{"formula": "SrNbO3", "sg": "R-3c, No. 167", "measured": "SrNbO3 (Pm-3m): resistivity 28.2 μΩ cm (film, 300 K, four-probe)", "xc": "DFT (PBEsol)", "intrinsic resistivity at 300 K [micro-ohm cm]": 10.4}
{"formula": "MgLaRhGe2", "sg": "I-4m2, No. 119", "xc": "DFT (PBEsol)", "c33 [GPa]": 177.3, "c44 [GPa]": 68.52, "ħω_p (directional average) [eV]": 3.268, "intraband plasma frequency ωp (E ∥ ab) [eV]": 3.274, "ρ0λ averaged over transport directions [10⁻¹⁶ Ω m²]": 21.72, "in-plane ρλ product [10⁻¹⁶ Ω m²]": 22.56}